Computed values

rSCAN run on intermetallic TaNbRu3Co3 (P4mm) finished: volume = 13.2 Å³/atom
HISS run on Zr3Ti2Ag (P4/mmm) finished: volume = 20.4 Å³/atom
PET-OMAD-S (machine-learned potential) run on ordered Ga0.25Al0.75P0.25As0.75 (Cm), -1.5% equibiaxial strain in (010) finished: volume = 21.8 Å³/atom
HISS run on intermetallic CrWPt2 (C2/m) (remark: doubtful) finished: volume = 15.0 Å³/atom
PET-MAD-S 1.6 (machine-learned potential) run on RbCa2O6At (R-3) finished: volume = 17.0 Å³/atom
HSE12s+SOC run on titanium tantalum germanide (Ti3TaGe2) (P2/m) finished: volume = 15.9 Å³/atom
DFT-PBEsol run on Pb1 Se1 Sn1 Te1 (Pmm2) finished: volume = 30.6 Å³/atom
DFT-HSE06 run on barium vanadium oxide (Ba2V3O9) (P2_1) finished: volume = 15.1 Å³/atom; vs experiment: volume 14.70 Å³/atom (diffraction)
r2SCAN+SOC run on intermetallic Mg2Sc2Ag3Zn (P-4m2) finished: volume = 18.5 Å³/atom
DFT-HSE06 run on intermetallic SrCa2Ga4 (Immm), +2.4% equibiaxial strain in (001) finished: volume = 27.7 Å³/atom
DFT-PBEsol run on Al1 Na1 Po1 Te1 (Ima2) finished: volume = 29.1 Å³/atom
PBEsol+D3(BJ) run on α-Sn (Fd-3m), +1.5% biaxial strain in the (001) plane finished: volume = 34.1 Å³/atom; vs experiment: unstrained Sn (Fd-3m): volume 34.19 Å³/atom (diffraction)